Computed values

crystal; symmetry; system; measured; theory; mean atomic volume [Å3/atom]
La4Cu2LiZnSi4; Imm2; -; -; SevenNet-l3i5 (machine-learned potential); 22.0
Ta3ZrW2; P4/mmm, #123; +3% uniaxial strain parallel to [001]; -; DFT (PBEsol); 17.8
MgS2; Pnnm; -; -; DFT (PBEsol); 19.1
NiCuAl2; P3m1, #156; -; -; SevenNet-l3i5 (machine-learned potential); 13.5
MnZn3Te4; P-42m; +0.8% biaxial strain in the (110) plane; -; DFT (PBEsol); 28.6
Zr3SSe5; P3m1, #156; at 2 GPa; -; PET-OMAD-S+D3(BJ) (machine-learned potential); 21.4
fcc Ir; Fm-3m; -1.5% uniaxial strain along [111]; unstrained Ir (Fm-3m): volume = 14.15 Å³/atom (diffraction); r²SCAN+D3(BJ); 14.0
Ni2CuAl3; P-3m1, #164; -; -; EAM (force field); 13.5
TiCuCoAl; F-43m, #216; -; -; PET-OMat-S (machine-learned potential); 13.0
TiIr7; Fm-3m, #225; (001) in-plane biaxial strain of -2%; -; GFN1-xTB (tight binding); 14.6
NbWSi2C4; P3m1, #156; -; -; r2SCAN meta-GGA; 11.8
Ti4RhCu; P4/mmm, #123; -; -; r2SCAN meta-GGA; 15.3
Hf3TaN; Pm-3m, #221; -; -; r²SCAN+SOC; 17.5
RuPt3; P4/mmm; -; -; r2SCAN meta-GGA; 14.8
Cu2O; Fm-3m; -; Cu2O (Pn-3m): volume = 12.97 Å³/atom (diffraction); r2SCAN meta-GGA; 11.0
CrB-type tantalum monoboride; -; -; volume = 11.21 Å³/atom (diffraction); HSE06 hybrid DFT; 11.2
Ga2Se5; C2/m, #12; -; -; HSE06+D3(BJ); 23.4
fcc Ca; Fm-3m; +3% uniaxial strain along [111]; unstrained Ca (Fm-3m): volume = 43.63 Å³/atom (299 K, diffraction); DFT (PBEsol); 41.4
GaSc4N5; I-4; -; -; HSE06 hybrid DFT; 13.8
AuAt; F-43m, #216; -; -; HSE06 hybrid DFT; 37.0
Na2YBiSe4; P2/m, #10; -; -; DFT (PBEsol); 25.7
Li2In2TeSe3; C2, #5; -; -; r2SCAN meta-GGA; 28.0
ordered In0.4Al0.6N; R3m, #160; at 20 GPa; -; r²SCAN+D4; 11.2
Li3BrICl; Cc, #9; (100) in-plane biaxial strain of -1.5%; -; r2SCAN meta-GGA; 25.3
CaV2O4; Fd-3m; -; CaV2O4 (Pnma): volume = 10.54 Å³/atom (diffraction); PET-OMat-S (machine-learned potential); 12.6
CaLaS2F; P4/nmm, #129; -; -; HSE06 hybrid DFT; 22.9
Ta10NbV; C2/m, #12; -; -; vdW-DF3-opt1; 17.3
Zn3Si; Pmmm, #47; -; -; DFT (PBEsol); 14.4
In2Al2NAs3; P3m1, #156; -; -; DFT (PBEsol); 22.1
D022 VNi3; -; -; volume = 11.31 Å³/atom (diffraction); SG4; 10.8
BaCa2Br6; P-31m, #162; +1.2% uniaxial strain parallel to [0001]; -; HSE06 hybrid DFT; 37.6
Ti3Si3Mo2Ru4; I4/mmm, #139; -; -; SevenNet-0 (machine-learned potential); 13.9